Calculated properties

Q: What does DFT-PBEsol give for CuVN in P4/nmm (at 12 GPa)?
A: The frequency of the lowest Γ-point optical mode (negative values denote imaginary frequencies) is 96.68 cm⁻¹.

Task: estimate the HISS result for Sn₅C₃Si₂ in Cm.
Answer: calculated E_gap 0.0 eV

Q: What does DFT-HSE06 give for kesterite Cu2ZnSnSe4 in I-4?
A: The mean atomic volume is 23 Å^3/atom.
In experiments on Cu2ZnSnSe4 (I-42m), the volume is 22.93 Å³/atom (diffraction).

Task: estimate the DFT-HSE06 result for ScSr₂SbO₆ in I4/m (+1.6% biaxial strain in the (110) plane).
Answer: calculated Eg^dir 5.438 eV

Q: What does DFT (LDA) give for MgSrZnN2 in I4mm?
A: The mean atomic volume is 15 Å^3/atom.

Q: What does DFT-PBEsol give for Sc2TaNbO8 in P2?
A: The frequency of the lowest Γ-point optical mode (negative values denote imaginary frequencies) is 125.0 cm⁻¹, the relative permittivity εr (electronic contribution, averaged over directions) is 5.289 and the n∞ (orientational average) is 2.300.

Q: What does DFT-PBEsol give for Bi₂HfCa in C2/m?
A: The mean atomic volume is 29 Å^3/atom.

Q: What does DFT-HSE06 give for MgVO3 in Cmcm (-1% uniaxial strain along [001])?
A: The lattice parameter along the a axis is 5.257 Å, the b is 10.12 Å, the unit-cell edge length c is 5.165 Å, the density is 2.979 g/cm³, the average distance from each atom to its closest neighbor is 1.815 Å and the minimum first-shell coordination distance d_min of V is 1.635 Å.